Crystal	Space group	System	measured	Method	Theoretical energy gap [eV]
ScPt2Ga	Fm-3m	-	-	WC	0.00
BaMg2Sb2	P-3m1	-	-	HSE06@PBE	1.40
NaInO2	R-3m	ε_[0001] = -0.5%, uniaxial	unstrained NaInO2 (R-3m): band gap 3.85 eV (powder, diffuse reflectance)	PBE0@PBE	4.21
fluorite-type SrCl2	Fm-3m	biaxially strained by +3% in the (001) plane	unstrained SrCl2 (Fm-3m): band gap 7.5 eV	GW (G₀W₀@LDA)	7.36
wurtzite BP	P6_3mc	ε_[0001] = +3%, uniaxial	unstrained BP (F-43m): band gap 2.0 eV (300 K)	HSE06@PBE	1.67
BN	F-43m	-	band gap 6.2 eV (zincblende, 298 K)	WC	4.35
anti-NiAs-type NbN	-	-	NbN (δ, cubic, Fm-3m): band gap 0 eV (a metal, no gap)	SCAN	0.00
Au2S	Pn-3m	biaxially strained by +2% in the (001) plane	-	PW91	1.65
ZrPtSi	F-43m	-	-	vdW-DF-cx	1.37
BeAl2C2	P-3m1	-	-	LDA	1.02
TiNbMo2	P2/m	-	-	r²SCAN	0.00
NaP3	R-3m	-	-	GGA-PBEsol	0.77
O3-NaRhO2	-	biaxially strained by +3% in the (11-20) plane	unstrained NaRhO2 (R-3m): band gap 1.8 eV (298 K, UV-vis diffuse reflectance)	HSE06@PBE	2.80
Sr2NBr	R-3m	-	-	WC	1.97
ScN	Fm-3m	on the lattice of LuN	unstrained ScN (Fm-3m): band gap 0.9 eV	r²SCAN	0.56
SrFBr	P4/nmm	on the lattice of SrFCl	-	GLLB-SC	8.16
MgPbSe2	R-3m	-	-	GGA-PBE	0.96
NaSbSe2	R-3m	-	NaSbSe2 (Fm-3m): band gap 1.3 eV (298 K, approximate)	HSE	1.16
TiNb3	P4/mmm	-	-	GGA-PBE	0.00
AlH3	R-3c	P = 6 GPa	AlH3 (R-3c) at ambient pressure: optical gap 3.72 eV (powder, UV-vis diffuse reflectance absorption edge)	GGA-PBEsol	2.55
InAlP2	P-4m2	ε_[110] = -0.8%, uniaxial	In0.5Al0.5P (zincblende random alloy, F-43m): smallest direct gap 2.6 eV (film, low-temperature optical absorption)	WC	1.45
ScGa2AlN4	Cmmm	-	-	rSCAN	0.91
wurtzite ZnTe	-	biaxially strained by -3.6% in the (0001) plane	ZnTe (P63mc): band gap 2.3 eV (nanostructure, micro-photoluminescence of single nanowires at room temperature)	HSE06@PBE	2.18
wurtzite SiGe	P63mc	+1.2% biaxial strain in the (0001) plane	Si0.5Ge0.5 (alloy, amorphous): optical gap 1.45 eV (film, hydrogenated a-Si,Ge:H, about 50 at.% Ge, glow discharge, Tauc plot)	r²SCAN	0.56